Simulation summary

| Formula | Symmetry | Case | measured | Theory | Remark | top zone-centre optical mode [1/cm] |
|---|---|---|---|---|---|---|
| hexagonal boron nitride | - | -2% (0001) biaxial strain | unstrained BN (hexagonal, AA' stacking, P63/mmc): highest zone-centre phonon 1366 cm⁻¹ (Raman spectroscopy) | GFN1-xTB (tight binding) | without LO-TO splitting | 1379 |
| ordered Sn0.625Si0.375 | P-43m | - | - | PET-OMat-S (machine-learned potential) | without LO-TO splitting | 317 |
| BiLiSe3 | R-3c | - | - | DFT-PBE | without LO-TO splitting | 386 |
| TiPtSi4 | R-3m | - | - | PET-OMat-S (machine-learned potential) | without LO-TO splitting | 362 |
| HfZrTiN3 | P3m1 | - | - | SevenNet-l3i5 (machine-learned potential) | without LO-TO splitting | 551 |
| AlTa | P4/mmm | under uniaxial strain of +2% in the [001] direction, other dimensions fixed | - | DFT-PBEsol | without LO-TO splitting | 282 |
| ordered Sn0.5Si0.5O2 | P2 | - | - | MACE-MPA-0 (machine-learned potential) | without LO-TO splitting | 1008 |
| NbAgP2 | R-3m | - | - | vdW-DF-C09 | without LO-TO splitting | 355 |
| NaCl-type lanthanum monotelluride | - | - | - | DFT-PBE | without LO-TO splitting | 146 |
| Li2GaVO4 | C2/m | - | - | PET-OMat-S (machine-learned potential) | without LO-TO splitting | 575 |
| AuNbZrLi | Pmm2 | - | - | SevenNet-l3i5 (machine-learned potential) | without LO-TO splitting | 425 |
| PbSi4C5 | R3m | -3.6% (0001) biaxial strain | - | GFN1-xTB (tight binding) | without LO-TO splitting | 913 |
| Ag5AsBr2 | R-3m | - | - | MACE-MPA-0 (machine-learned potential) | without LO-TO splitting | 189 |
| V2TiZrN4 | P2/m | - | - | MACE-MPA-0 (machine-learned potential) | without LO-TO splitting | 557 |
| CoRuNi2Ge4 | Pm | - | - | MACE-MPA-0 (machine-learned potential) | without LO-TO splitting | 258 |
| ordered Sn0.25Si0.75C | P-43m | uniaxial [111] strain of +1% | - | GFN1-xTB (tight binding) | without LO-TO splitting | 722 |
| CuAlO2 (copper aluminum oxide) | R-3m | - | highest zone-centre phonon 773 cm⁻¹ (delafossite 3R, powder, 300 K, Raman spectroscopy) | SevenNet-0 (machine-learned potential) | without LO-TO splitting | 634 |
| R8 silicon | - | -1% (0001) biaxial strain | unstrained Si (diamond cubic, Fd-3m): highest zone-centre phonon 520 cm⁻¹ (single crystal, micro-Raman) | PET-MAD-S 1.6 (machine-learned potential) | without LO-TO splitting | 492 |
| Ni3Al (trinickel aluminide) | Fm-3m | at 3 gigapascals | - | EAM (force field) | without LO-TO splitting | 361 |
| TaVSe5 | Pm | - | - | PET-OMAD-S (machine-learned potential) | without LO-TO splitting | 395 |
| B2 rhodium aluminide | - | at 3 gigapascals | - | DFT-PBEsol | without LO-TO splitting | 294 |
| Al2InSb3 | P3m1 | at 1.5 gigapascals | - | DFT-PBEsol | without LO-TO splitting | 327 |
| Ge2Si | C2/m | - | - | DFT-PBE | without LO-TO splitting | 453 |
| NaCl-type cesium chloride | - | - | CsCl (Pm-3m): highest zone-centre phonon 101 cm⁻¹ (film, far-infrared transmission) | DFT (LDA) | without LO-TO splitting | 114 |
| zincblende cadmium selenide | F-43m | uniaxial [001] strain of +3% | unstrained CdSe (zincblende, F-43m): zone-centre TO phonon 169 cm⁻¹ (300 K) | DFT-PBE | without LO-TO splitting | 157 |
| In4Sb3N | P-43m | - | - | PET-OMat-S (machine-learned potential) | without LO-TO splitting | 379 |
| GaAs (gallium arsenide) | R-3m | - | GaAs (F-43m): highest zone-centre phonon 269.1 cm⁻¹ (polycrystal, 295 K, micro-Raman) | MACE-MPA-0 (machine-learned potential) | without LO-TO splitting | 219 |
| Mn2K2RbF7 | I4/mmm | - | - | DFT-r2SCAN | not the ground state; without LO-TO splitting | 405 |
| Li2Ba | P6/mmm | - | - | PET-OMat-S (machine-learned potential) | without LO-TO splitting | 262 |
| Ru2CrLi | Fm-3m | -1% (001) biaxial strain | - | DFT-PBE | without LO-TO splitting | 507 |
| C | - | sheet, +1.2% biaxial strain in its plane | - | SCC-DFTB+LJ (tight binding) | without LO-TO splitting | 1686 |
| Li3KH8N4 | I-4 | - | - | PET-OMAD-S (machine-learned potential) | without LO-TO splitting | 3386 |